HSE06 run on RbLiAg3Cl5 [No. 1] finished: calculated band gap = 3.30 eV
PBE run on TiVTe [F-43m] finished: calculated band gap = 0.00 eV
HSEsol run on Cs3RbAu4 [No. 164] finished: calculated band gap = 0.00 eV
r2SCANh run on LiCuMgS2 [No. 156] finished: calculated band gap = 2.74 eV
r2SCAN+rVV10 run on Ca3NF3 [No. 221] finished: calculated band gap = 2.50 eV
r2SCAN run on Ba2Fe2O5 [Cm] finished: calculated band gap = 2.09 eV
HSE06 run on caesium aluminate (CsAlO2) [No. 227] finished: calculated band gap = 6.14 eV
r2SCANh run on SrPdSi3 [I4mm] finished: calculated band gap = 0.00 eV
vdW-DF3-opt2 run on PdSeS [No. 29] finished: calculated band gap = 0.00 eV [lab value: PdSeS (alloy, Pbca): band gap 0.65 eV]
TASK run on BaSrZrO4 [No. 12] finished: calculated band gap = 4.42 eV
HSE06 run on TlAuS2 [No. 127] finished: calculated band gap = 0.59 eV
PBE run on La2RuI2 [P-3m1] finished: calculated band gap = 0.41 eV
HSE06 run on Li2AgI3 [P-3m1] finished: calculated band gap = 3.62 eV
HSE06 run on Y2ZrBe4S [No. 166] finished: calculated band gap = 0.00 eV
r2SCANh run on NaLa2TaO6 [No. 148] finished: calculated band gap = 5.58 eV
HSE06 run on LuBiCl6 [Amm2] finished: calculated band gap = 4.13 eV
HSE06+D3 run on IrOF4 [C2/c] finished: calculated band gap = 1.87 eV
PBE run on FeTa3O2 [No. 63], spin polarization neglected finished: calculated band gap = 0.00 eV
r2SCAN run on Cs3AuSn2 [No. 146] finished: calculated band gap = 1.21 eV
HSE06 run on Na4Si5N8 [No. 5] finished: calculated band gap = 4.79 eV
HSE06 run on Ba2BiInSe5 [No. 36] finished: calculated band gap = 1.79 eV [lab value: optical gap 1.4 eV (powder, 298 K, diffuse reflectance)]
HSE06 run on CsNaSe [No. 129] finished: calculated band gap = 3.01 eV
HSE06 run on barium fluoroberyllate (BaBeF4) [No. 88] finished: calculated band gap = 9.82 eV
PBE0 run on disodium metasilicate (Na2SiO3) [No. 36] finished: calculated band gap = 6.45 eV